DFT results

Be3Mn4Si3O12S [No. 218]; AM05; Mn spin moment: 3.89 μB
manganese(II) aluminate spinel [No. 227]; MS2; Mn spin moment: 3.90 μB [experimental value: ordered moment = 3.3 μB (spinel, for Mn, neutron diffraction)]
Pb2MnO4 [No. 114]; revTPSS; Mn spin moment: 2.35 μB
2-MnP4 [P-1]; vdW-DF3-opt2; Mn spin moment: 0.00 μB
K2Mn(SO4)2·2H2O [No. 2]; r2SCAN+rVV10; Mn spin moment: 4.24 μB
CuAl2-type dimanganese boride; revPBE; Mn spin moment: 1.52 μB; B spin moment: 0.00 μB
half-Heusler MnPtSn [No. 216]; DFT-r2SCAN; Mn spin moment: 4.08 μB [experimental value: ordered moment = 3.52 μB (cubic half-Heusler, for Mn, 2 K, powder neutron diffraction)]
rutile MnF2 [P42/mnm]; RPBE; Mn spin moment: 4.24 μB [experimental value: ordered moment = 5 μB (rutile, for Mn)]
barium manganese tetrafluoride [No. 36]; BLYP; Mn spin moment: 4.12 μB [experimental value: ordered moment = 4.8 μB (for Mn, neutron diffraction)]
hexagonal Mn3Ge; r2SCAN0; Mn spin moment: 4.46 μB [experimental value: ordered moment = 2 μB (hexagonal, for Mn, neutron diffraction)]
D8₈ Mn5Si3; HSEsol; Mn spin moment: 3.54 μB [experimental value: ordered moment = 2.3 μB (for Mn, the largest of the sites' moments)]
Mn3O4 [I41/amd]; revPBE+D3 (remark: D3 may have made this false); Mn spin moment: 3.74 μB [experimental value: ordered moment = 4.65 μB (for Mn, the largest, on the Mn²⁺ site, at 4.2 K, by neutron diffraction)]
orthorhombic perovskite sodium trifluoromanganate; DFT (LDA); Mn spin moment: 4.01 μB
manganese tetraboride [No. 14]; r2SCAN0; Mn spin moment: 1.01 μB
Mn2Mo3O8 [P63mc]; revPBE+D3 (remark: D3 may have made this false); Mn spin moment: 3.89 μB; Mo spin moment: 0.01 μB [experimental value: ordered moment = 4.2 μB (for Mn, 2 K, neutron powder diffraction)]
B20 MnSi [P213]; rev-vdW-DF2; Mn spin moment: 0.95 μB [experimental value: ordered moment = 0.4 μB (cubic B20, for Mn, 0 K)]
orthorhombic terbium manganite; MS2 (remark: 4f moments left out); Mn spin moment: 3.04 μB [experimental value: ordered moment = 3.95 μB (for Mn, the largest moment in an elliptical cycloid, at 12 K, by neutron diffraction, on a powder)]
BaMnO3 [P63mc]; vdW-DF3-opt2; Mn spin moment: 2.15 μB [experimental value: BaMnO3 (hexagonal, P63/mmc): ordered moment = 3 μB (for Mn, 1.8 K)]
Cu2MnAl Heusler alloy; MS2; Mn spin moment: 3.54 μB [experimental value: ordered moment = 3.7 μB (for Mn, 77 K, neutron diffraction)]
holmium manganite [No. 185]; BLYP (remark: 4f moments left out); Mn spin moment: 3.06 μB [experimental value: ordered moment = 3.5 μB (hexagonal, for Mn, 4.2 K)]
ilmenite-type manganese metatitanate; DFT-r2SCAN; Mn spin moment: 4.05 μB [experimental value: ordered moment = 4.55 μB (for Mn, at 4.2 K, by neutron diffraction)]
Na2MnGe2Se6 [I4/mcm]; revPBE; Mn spin moment: 4.21 μB
hübnerite (manganese tungsten oxide); LAK; Mn spin moment: 4.15 μB [experimental value: ordered moment = 4.6 μB (for Mn, at a low temperature, by neutron powder diffraction, on a polycrystal)]
hexagonal MnPtGa; r2SCAN+rVV10; Mn spin moment: 4.00 μB